Formula, Symmetry, System, measured, Method, Remark, Volume [Å³ per atom]
trigonal S7Sn3TeTi, P3m1, -, -, BEEF-vdW, doubtful: it relaxed to a cell whose proportions differ from the given one's by over 8%, 25.6
trigonal Cu2Ga2ScY, P-3m1, pressure: 3 GPa, -, vdW-DF-cx, -, 17.0
monoclinic Ga2SSe2, Cm, -, -, TM, doubtful: the cell isn't fully relaxed, 23.2
tetragonal CLaMo2Si2, P4/mmm, [110] axis strained uniaxially by +1.6%, -, DFT (PBEsol), -, 16.1
tetragonal CuMoTi2, P4/mmm, -, -, r2SCAN+SOC, -, 15.1
CuO, P42/mmc, +4.5% biaxial strain in the (100) plane, unstrained CuO (C2/c): volume = 10.13 Å³/atom (diffraction), vdW-DF3-opt2, -, 11.4
cubic InN4Sc3, Pm-3m, -, -, DFT (r2SCAN), -, 11.8
orthorhombic CdHg2SeTe3Zn, Pmm2, -, -, hybrid DFT (HSE06), -, 32.0
LaAg2Al2, I4/mmm, +2% uniaxial strain along [110], -, DFT (r2SCAN), -, 21.6
rhombohedral Au3Cs3P2, R-3m, [11-20] axis strained uniaxially by +2.25%, -, DFT (PBEsol), -, 31.2
triclinic N2Sb2SeTe, P-1, -, -, BEEF-vdW, doubtful: it relaxed to a cell whose proportions differ from the given one's by over 8%, 37.7
orthorhombic CuPt2Ta, Pmmm, -, -, MACE-MPA-0 (machine-learned potential), -, 15.3
tetragonal Au2VZr5, P-4m2, -, -, DFT (r2SCAN), not the ground state, 20.1
orthorhombic AlGa3N2P2, Amm2, -, -, MS1, -, 15.4
PbSnSe2, P4/mmm, -, -, DFT (r2SCAN), -, 28.4
8H-carborundum, -, pressure: 4 GPa, "SiC (8-layer polytype, P63mc) at ambient pressure: volume = 10.34 Å³/atom (diffraction)", DFT (r2SCAN), -, 10.2